{"formula": "α-Zr", "sg": "P6₃/mmc, #194", "case": "(0001) face, 12.8 Å slab", "xc": "PBE", "surface energy [J/m²]": 1.58, "measured": "Zr (α (hcp), P63/mmc): mean surface energy = 1.9 J/m²"}
{"formula": "monoclinic NiPtO₄", "sg": "C2/m, #12", "xc": "LDA", "remark": "doubtful: it includes the strain energy of another functional's geometry", "energy of formation [eV per atom]": -0.85}
{"formula": "triclinic Al₃InZn₂O₈", "sg": "P1, #1", "case": "neutral Al vacancy (site 1 of 3), periodic cell with 28 atoms", "xc": "PBE", "mean outward shift of the defect site's first shell of neighbours [Å]": 0.187, "largest shift of a host atom [Å]": 0.418}
{"formula": "monoclinic Sn₂GeCSi₈", "sg": "Cm, #8", "xc": "LAK", "remark": "doubtful: it includes the strain energy of another functional's geometry", "energy of mixing from SnGeSi4 and SnCSi4 in the Cm structure [meV/atom]": 21.72}
{"formula": "orthorhombic GaZr₂Sb", "sg": "Amm2, #38", "case": "(010) face, 3.9 Å slab", "xc": "PBEsol", "surface energy [J/m²]": 1.80}
{"formula": "ordered Ga₀.₅Al₀.₅Te", "case": "Si replacing Ga in a sheet, biaxial ε∥ = -0.8%, doping level 1 in 9", "xc": "PBEsol", "lattice constant a [Å]": 4.014, "height between the outermost atoms [Å]": 5.148, "mean distance from the doped site to its 4 nearest neighbours [Å]": 2.553, "change in area per atom [%]": 0.000}
{"formula": "orthorhombic PdPtGe₂", "sg": "Pmn2₁, #31", "case": "(010) face, 11.4 Å slab", "xc": "PW91", "work function [eV]": 4.65}
{"formula": "monoclinic ordered Hf₀.₅Ti₀.₅Ge", "sg": "P2₁/m, #11", "case": "(010) face, 11.4 Å slab", "xc": "revPBE", "remark": "doubtful: it includes the strain energy of another functional's geometry", "surface energy [J/m²]": 1.34}
{"formula": "trigonal AlGa₅N₆", "sg": "P3m1, #156", "case": "O replacing N (site 3 of 6), 5.56% O doping", "xc": "AM05", "calculated widest gap near the Fermi level [eV]": 1.757, "calculated gap between filled and empty levels [eV]": 0.000}
{"formula": "ZrSnSSe3", "sg": "P3m1", "case": "Br substituting for S, 1 in 4", "xc": "LAK", "remark": "doubtful: it includes the strain energy of another functional's geometry", "substitution energy [eV]": 0.33}
{"formula": "zinc blende GaN", "sg": "F4̄3m, #216", "case": "(110) face, 8.0 Å slab", "xc": "PBE", "surface energy [J/m²]": 1.71}
{"formula": "InGaSc2O6", "sg": "Cm", "xc": "MACE-MPA-0 (machine-learned potential)", "highest zone-centre vibration of the computed cell [cm⁻¹]": 670.6}
{"formula": "rutile (TiO₂)", "case": "(110) face, 9.7 Å slab", "xc": "r²SCAN+rVV10", "ionization potential [eV]": 7.72, "measured": "ionisation energy = 7.67 eV (single crystal, (110) face, UPS work function plus XPS valence-band edge)"}
{"formula": "orthorhombic Ni₅Co₄Fe₃", "sg": "Pmmm, #47", "xc": "PET-OMat-S (machine-learned potential)", "shear modulus (Hill average) [GPa]": 88.30, "Young's modulus (Hill average) [GPa]": 228.1, "Poisson's ratio (Hill average)": 0.291}
{"formula": "orthorhombic NiPdGeSi", "sg": "Pmn2₁, #31", "xc": "PBE", "lattice constant a [Å]": 3.367, "lattice constant b [Å]": 5.700, "lattice constant c [Å]": 6.027, "density [g/cm³]": 7.633, "mean distance to the nearest neighbour [Å]": 2.406, "shortest distance between two atoms [Å]": 2.358}
{"formula": "MoSi2-type AlAu₂", "sg": "I4/mmm, #139", "xc": "PBEsol", "volume [Å³ per atom]": 16.1}